Calculated properties

formula; space group; case; theory; remark; calculated band gap [eV]; observed
trigonal Se; P3221; +2% uniaxial strain along [0001]; HSE06@PBE; -; 0.76; unstrained Se (P3121): band gap = 1.8 eV (298 K)
Bi2SeTe2; -; 2D sheet; BLYP; -; 0.95; -
Ta3W2Pt5; P4/mmm; -; TPSS; -; 0.00; -
PbSeO3 (lead(II) selenite); -; 2D sheet; PBEsol; -; 1.08; -
Ti3MoSi4; Pmmm; -2.25% biaxial strain in the (010) plane, other dimensions held; PBEsol; -; 0.00; -
CdZnSeTe; R3m; -; LDA; -; 0.00; -
VMoN2; P-6m2; -; revTPSS; -; 0.00; -
Ca6AuAl; C2/m; -; PBE; -; 0.00; -
wurtzite gallium monophosphide; -; -; PW91; -; 1.37; GaP (P63mc): band gap = 2.19 eV (nanostructure, film, 10 K, photoluminescence excitation)
PbSn2O3; P4/nmm; -; PBE0@PBE; -; 1.48; -
ScGa2AlO6; R3; biaxially strained by -1.5% in the (0001) plane; HSEsol; -; 5.57; -
SrHfC3N6; R3; -; PBE0@PBE; -; 5.70; -
Pb3SnNb2O9; P4/mmm; -; r2SCAN; -; 0.00; -
HgGaSe2; -; 2D sheet; LDA; -; 0.00; -
Nb5N6; P63/mcm; -; AM05; -; 0.00; -
MnRuNiGe; F-43m; at the lattice parameters of MnCoNiGe; PBEsol; -; 0.00; -
MgZn2SSe2; P3m1; on the lattice of CdZn2SSe2; GW (G0W0 from PBE); -; 2.53; -
Sr3As4; Fdd2; -; HSE06@PBE; -; 1.16; -
Au6CdZrSe6; R3; +1.5% biaxial strain in the (0001) plane; HSE06; doubtful: the step to a band edge, which was taken from another method's bands, may not hold here; 1.11; -
Hf3SnO8; P4/mmm; -; rev-vdW-DF2; -; 1.55; -
Li2ZrN2 (lithium zirconium nitride); P-3m1; +1.5% axial strain in the [11-20] direction; HSE06@PBE; -; 2.93; -
Sr2ZrTiO6; P4/mmm; at p = 4 GPa; PBEsol; -; 1.87; -
Ga2Al5As7; C2; C2 order with 52% unlike pairs; HSE06@PBE; -; 2.09; -
Pb3Ti2SnO9; P4mm; biaxially strained by -0.8% in the (001) plane; HSE06; -; 2.92; -